{"formula": "Mg₁₀GeBi", "sg": "C2, monoclinic", "case": "at 4.5 GPa", "xc": "PBEsol", "V/N [Å3/atom]": 20.6}
{"formula": "RuCo2NiSi8", "sg": "C2/m", "xc": "r2SCAN", "V/N [Å3/atom]": 13.2}
{"formula": "MgO", "sg": "Fm-3m", "case": "-3% uniaxial strain along [111]", "xc": "rigid-ion Morse (force field)", "E_strained − E_unstrained [meV atom⁻¹]": 6.922, "uniaxial stress (+ tensile, − compressive) [GPa]": -7.589}
{"formula": "TiSb", "sg": "P63/mmc", "case": "started as wurtzite", "xc": "PBE", "formation energy per atom [eV per atom]": -0.11, "expt.": "formation enthalpy = -140.6 kJ/mol (combustion calorimetry)"}
{"formula": "ReAsF", "sg": "P6̄m2, hexagonal", "case": "at 0.5 GPa", "xc": "PBE+D3(BJ)", "theoretical electronic band gap [eV]": 0.00}
{"formula": "Hf₂PbSrO₆", "sg": "Pmm2, orthorhombic", "xc": "LAK", "theoretical electronic band gap [eV]": 3.98}
{"formula": "InBPAs", "sg": "Pmm2", "xc": "PET-MAD-S 1.6 (machine-learned potential)", "V/N [Å3/atom]": 18.9}
{"formula": "SnMg₃O₄", "sg": "Cmmm, orthorhombic", "case": "on the lattice of Mg3ZnO4", "xc": "HSE06@PBE", "theoretical electronic band gap [eV]": 0.68}
{"formula": "AgNa₃H₄O₄", "sg": "Cm, monoclinic", "xc": "PBEsol", "electron effective mass [m_0]": 0.41}
{"formula": "theta-aluminium oxide", "case": "-0.8% uniaxial strain along [010]", "xc": "rigid-ion Morse (force field)", "V/N [Å3/atom]": 8.9, "expt.": "unstrained Al2O3 (C2/m): volume = 9.37 Å³/atom (diffraction)"}
{"formula": "PbSi₃", "sg": "C2/m, monoclinic", "xc": "r2SCAN", "V/N [Å3/atom]": 24.2}
{"formula": "ScInN₂", "sg": "P4̄m2, tetragonal", "xc": "PBEsol", "electron effective mass [m_0]": 0.27}